Computed values

We ran DFT (PBEsol) on PbH4O2BrCl (space group #8) and found that its volume is 19.1 Å³ per atom.
We ran DFT (PBEsol) on In4GaN3As2 (space group R3m) and found that its volume is 19.0 Å³ per atom.
When magnesium yttrium selenide (MgY2Se4) (space group #166) is calculated with r2SCAN+D3(BJ), the volume is 29.9 Å³ per atom.
We ran MACE-MPA-0 (machine-learned potential) on Mg2CdZnS4 (space group Amm2) and found that its volume is 23.1 Å³ per atom.
When BeSiB (space group #216) is calculated with DFT (PBEsol), the volume is 9.7 Å³ per atom.
We ran SevenNet-l3i5 (machine-learned potential) on Al2NP (space group R3m) (at 7.5 GPa) and found that its volume is 13.9 Å³ per atom.
We ran hybrid DFT (HSE06) on Au2In2TeSe3 (space group C2) and found that its volume is 29.1 Å³ per atom.
When calcium palladium fluoride (CaPdF6) (space group #225) (biaxial ε_∥ = +3%, (111) plane) is calculated with DFT (LDA), the volume is 17.0 Å³ per atom. Experiment gives unstrained CaPdF6 (R-3) a volume of 14.18 Å³/atom (diffraction).
We ran mBEEF on Pb3HgSeTe3 (space group #38) and found that its volume is 34.4 Å³ per atom.
We ran PET-OMAD-S (machine-learned potential) on the Nb-Cu compound NbCu3 (space group #123) and found that its volume is 13.0 Å³ per atom.
We ran HSE06+D3(BJ) on C2HgN2 (space group #122) and found that its volume is 20.3 Å³ per atom. When C2HgN2 (I-42d) is measured, the volume is 20.90 Å³/atom (diffraction).
We ran DFT (PBEsol) on Sr4SeS3 (space group Cmmm) and found that its volume is 27.5 Å³ per atom.
When sodium barium silver bromide (NaBa2AgBr6) (space group #146) is calculated with DFT (PBEsol), the volume is 33.5 Å³ per atom.
We ran DFT (PBEsol) on δ′-NbN (space group P63/mmc) (+1.6% uniaxial strain along [0001]) and found that its volume is 10.5 Å³ per atom. As measured, unstrained NbN (P63/mmc) has a volume of 10.55 Å³/atom (diffraction).
We ran hybrid DFT (HSE06) on the Zr-Ru-Rh compound Zr4RuRh (space group #123) and found that its volume is 19.0 Å³ per atom.
We ran optPBE-vdW on magnesium zinc selenide (Mg3ZnSe4) (space group #38) (biaxial ε_∥ = -1%, (010) plane) and found that its volume is 27.1 Å³ per atom.
When Ga4TeSe5 (space group P1) is calculated with hybrid DFT (HSE06), the volume is 26.4 Å³ per atom.
When Li2NaTaS4 (space group P-42m) (+4.5% biaxial strain in the (001) plane) is calculated with DFT (r2SCAN), the volume is 34.5 Å³ per atom.
We ran PET-OMAD-S (machine-learned potential) on Zr4Ti4Si3Ge (space group #107) and found that its volume is 17.3 Å³ per atom.
We ran Stillinger-Weber (force field) on Cd5SSeTe3 (space group #160) (ε_[0001] = +1.6%, uniaxial) and found that its volume is 31.0 Å³ per atom.
When Ga2AlPAs2 (space group #156) (biaxial ε_∥ = +1.5%, (0001) plane) is calculated with PET-OMat-S (machine-learned potential), the volume is 23.3 Å³ per atom.
When strontium lanthanum titanium oxide (SrLa2TiO6) (space group #148) is calculated with DFT (r2SCAN), the volume is 14.7 Å³ per atom.
We ran DFT (LDA) on AgInSSe (space group #9) and found that its volume is 25.1 Å³ per atom.
We ran DFT (r2SCAN) on copper cadmium indium sulfide (CuCd2InS4) (space group #121) and found that its volume is 23.2 Å³ per atom.
When BiVO4 (bismuth vanadium tetraoxide) (space group #5) is calculated with r2SCANh, the volume is 15.5 Å³ per atom. In experiments on BiVO4 (Pbcn), the volume is 13.51 Å³/atom (diffraction).
We ran hybrid DFT (HSE06) on HgZn2Se3 (space group Cc) and found that its volume is 25.1 Å³ per atom.
We ran GFN1-xTB (tight binding) on Sn2Ge4SiC (space group #42) (ε_[001] = +1.6%, uniaxial) and found that its volume is 22.1 Å³ per atom.
We ran DFT (PBEsol) on Co6Zn3Si2Ge (space group #65) (biaxial ε_∥ = +2%, (001) plane) and found that its volume is 11.0 Å³ per atom.
When TiMo3Si2C6 (space group #156) (ε_[0001] = +0.75%, uniaxial) is calculated with MACE-MPA-0 (machine-learned potential), the volume is 12.0 Å³ per atom.
When Sc2Se3 (scandium sesquiselenide) (space group #15) is calculated with DFT (PBEsol), the volume is 23.3 Å³ per atom.
We ran AM05 on Ga2In2BN5 (space group #44) and found that its volume is 11.5 Å³ per atom.
We ran r2SCAN+D3(BJ) on magnesium actinium tin bromide (MgAcSnBr) (space group #166) and found that its volume is 32.8 Å³ per atom.